hybrid DFT (HSE06) predicts that HgSeTeZn in Cc has a calculated Eg^dir of 0.875 eV and a mh* (harmonic average over directions) of 0.155 mₑ.

Experiment gives CdS (F-43m) a band gap of 2.42 eV (sphalerite, 298 K). PBE0 gives zinc-blende cadmium sulphide a calculated Eg^dir of 2.702 eV.

DSH gives MgB2C2 in Pnnm (at 15 GPa) a calculated Eg^dir of 2.727 eV.

r2SCAN50 predicts that CsGaSe2 in C2/c (under 2 GPa pressure) has a calculated Eg^dir of 6.188 eV.

When unstrained Ba2CdTeO6 (I4/m) is measured, the band gap is 3.3 eV (powder, diffuse reflectance). DFT (PBEsol) predicts that Ba2CdTeO6 in R-3 (+3.6% biaxial strain in the (0001) plane) has a calculated Eg^dir of 1.301 eV.

hybrid DFT (HSE06) predicts that Mg2V2O7 in P-1 (-3% biaxial strain in the (010) plane, other dimensions held) has a calculated Eg^dir of 4.304 eV.

As measured, LaLuO3 (Pnma) has an optical gap of 5.6 eV (at an unstated temperature, on a single crystal). PBEsol+D3(BJ) gives lanthanum lutetium oxide in Pnma a calculated Eg^dir of 4.100 eV.

In the lab, AlN (F-43m) shows a smallest direct gap of 5.93 eV (film, spectroscopic ellipsometry). GW (G₀W₀@HSE06) gives aluminum nitride in F-43m (uniaxial strain ∥ [110]: -1%) a calculated Eg^dir of 6.461 eV.